Simulation summary

Li3VSe2Te2 (Cmm2) (in the unit cell of Li3NbSe2Te2) was studied in GAM, where its calculated band gap equals 0.98 eV.
In the lab, CoC2N2S2 (C2/m) at ambient pressure shows an ordered moment of 3.02 μB (for Co, 1.5 K, neutron powder diffraction). CoC2N2S2 (C2/m) (at p = 2 GPa) was studied in N12, where its largest spin moment on one atom equals 0.835 μB.
Within HSE06+BSE, Sr3MoO6 (C2/m) (on the lattice of Ba3MoO6) is found to have a binding energy of the lowest direct exciton of 1.565 eV and an energy of the lowest bright exciton of 2.771 eV.
Within rVV10, H2SO4 (C2/c) (at p = 1.5 GPa) (remark: without LO-TO splitting) is found to have a top optical phonon of 3020 cm-1.
rock-salt LuSe (Fm-3m) was studied in sX-LDA, where its calculated band gap equals 0.00 eV.
K2HfTeO6 (Fm-3m) (uniaxial strain ∥ [001]: -2.4%) was studied in HSE06, where its calculated band gap equals 4.49 eV.
Within rVV10, W2Nb2SSe7 (P3m1) is found to have an energy of formation of -0.67 eV/atom.
Within MS0, NbRuRhGa (F-43m) is found to have an energy of formation of -0.55 eV/atom.
Within SevenNet-0 (machine-learned potential), SrYCd4 (I-4m2) is found to have an energy of formation of -0.23 eV/atom.
Within PBEsol, ordered Ba0.25Sr0.75S (P4/mmm) is found to have a volume of 28.0 Å³/atom.
SnGe2Sb2Te6 (R3m) (at p = 2 GPa) was studied in rVV10 (remark: without LO-TO splitting), where its top optical phonon equals 177 cm-1.
Ca2BN2H (R-3m) was studied in HLE17 (remark: doubtful), where its hole mass (harmonic mean over directions) equals 7.680 m_e.
Within rVV10, Ge3S3Se2Te (P3m1) is found to have a volume of 23.0 Å³/atom.
Within PBEsol0, Ba4N2FI (R-3m) is found to have an elastic constant C33 of 76.60 GPa, an elastic constant C44 of 22.48 GPa, a Poisson's ratio (Hill average) of 0.297, a longitudinal speed of sound in a polycrystal of 3.679 km/s, a transverse speed of sound in a polycrystal of 1.977 km/s and an elastic Debye temperature of 221.5 K.
Sn3N4 (Pnma) was studied in r2SCAN, where its volume equals 12.7 Å³/atom.
Within HSE06, Sr2CoZnO2Se2 (P3m1) (remark: not the ground state) is found to have an energy of formation of -1.91 eV/atom.